First-principles data

Crystal; Space group; System; measured; Method; Remark; Result
bismuth iodide BiI; P63/mmc; -; BiI (C2/m): formation enthalpy -0.289 eV/atom (298 K); r2SCAN+D3(BJ); -; formation energy per atom 0.37 eV per atom
Sn2Ge3S2Te3; Cm; -; -; DFT-PBEsol; -; mean atomic volume 25.1 Å³/atom
indium gallium antimonide In6GaSb7; R3m; (0001)-plane biaxial strain: +1.6%; -; revPBE; doubtful; average DOS within approximately ±0.4 eV of the Fermi level 0.049 states/eV per atom
Sn2Ge2SSe3; R-3m; (0001)-plane biaxial strain: +2.4%; -; SCAN; -; calculated Eg 0.00 eV
cobalt ruthenium oxide Co2RuO4; Imma; under uniaxial strain of +1% in the [010] direction; -; CHGNet 0.3.0 (machine-learned potential); -; "strain energy per atom 0.308 meV atom⁻¹; uniaxial normal stress (compression negative) 0.932 GPa"
ordered ZnSe0.2Te0.8; C2/m; -; -; PET-OMAD-S (machine-learned potential); -; bulk modulus K 59 GPa
ordered Na0.5K0.5Cl; R-3m; in the unit cell of NaAgCl2; -; PBE+D3(BJ); -; calculated direct gap Eg,dir 5.768 eV
KCd13; Fm-3c; -; -; PW91; -; average DOS within approximately ±0.4 eV of the Fermi level 0.244 states/eV per atom
ordered Ta0.5Nb0.5W; C2/m; C2/m configuration, 67% heteroatomic pairs; -; WC; doubtful: it includes the strain energy of another functional's geometry; energy per atom referenced to the C2/m-ordered phase with 44% unlike pairs 1.306 meV atom⁻¹
AlAgAs2P2; C2; -; -; DFT-PBEsol; -; "direction-averaged hole mass mh (harmonic mean) 0.557 m_e; Voigt–Reuss–Hill shear modulus 27.86 GPa; VRH Young's modulus 72.13 GPa; polycrystalline Poisson's ratio ν (Hill average) 0.294; longitudinal wave velocity of the polycrystalline aggregate 4.505 km s⁻¹"
Ti2Sn3O10; Cmmm; +3% shear strain between [001] and [010]; -; HSE06+D3(BJ); -; calculated Eg 3.31 eV
Pt5InPb intermetallic; P4/mmm; -; -; BLYP; -; calculated Eg 0.00 eV
copper gallium aluminum oxide CuGa2Al3O8; Cm; -; -; SevenNet-l3i5 (machine-learned potential); -; formation energy per atom -2.21 eV per atom
FeCr5Se3Te3; P3m1; (0001)-plane biaxial strain: -1%; -; DFT-PBEsol; -; "average DOS within approximately ±0.4 eV of the Fermi level 0.745 states/eV per atom; DOS spin polarization near EF 19.71 %; maximum spin magnetic moment on a single atom 3.167 Bohr magnetons; strain energy per atom 1.443 meV atom⁻¹; average in-plane stress (σxx + σyy)/2 (tensile > 0) -1.158 GPa"
rhodochrosite (MnCO3); R-3c; magnetic moments reversed on every other (10-10) plane; -; PBEsol+U; -; magnetization M 0.00 μB/atom
WSeTe; P-6m2; -; -; r2SCAN+D3(BJ); -; conduction-band effective mass 0.43 m_e
ordered Ge0.5Si0.5O2; P-421m; (001)-plane biaxial strain: +2%; -; DFT-PBE; -; calculated direct gap Eg,dir 2.640 eV
LaRh3; R-3m; at 6 GPa; LaRh3 (PuNi3 type, high-temperature form, R-3m) at ambient pressure: a = 5.326, c = 26.46 Å (X-ray diffraction); DFT-PBEsol; -; "cell parameter a 5.216 Å; cell parameter along the c axis 26.02 Å; volumetric mass density 10.91 g/cm³; mean nearest-neighbour distance 2.702 Å; d_min(La–first shell) 3.012 Å; longest center-to-vertex distance in the La coordination polyhedron 3.626 Å"
Mg7Ti intermetallic; Fm-3m; -; -; EAM (force field); -; bulk modulus K 47 GPa
InSc4N5; R-3m; -; -; DFT-PBE; -; bulk modulus K 191 GPa
orthorhombic WP2; -; under uniaxial strain of +1.2% in the [100] direction; unstrained WP2 (Cmc21): volume 14.64 Å³/atom (diffraction); PET-OMAD-S (machine-learned potential); -; mean atomic volume 14.6 Å³/atom
Co3NiCu2 intermetallic; Cm; under uniaxial strain of +2% in the [010] direction; -; MACE-MPA-0 (machine-learned potential); -; mean atomic volume 11.4 Å³/atom
platinum aluminum oxide Pt2AlO4; Fd-3m; in the unit cell of Ni2AlO4; -; DFT-r2SCAN; -; average DOS within approximately ±0.4 eV of the Fermi level 0.756 states/eV per atom
FeMn2CGa; P4/mmm; -; -; PET-OMat-S (machine-learned potential); without LO-TO splitting; highest optical phonon frequency at Γ 679 1/cm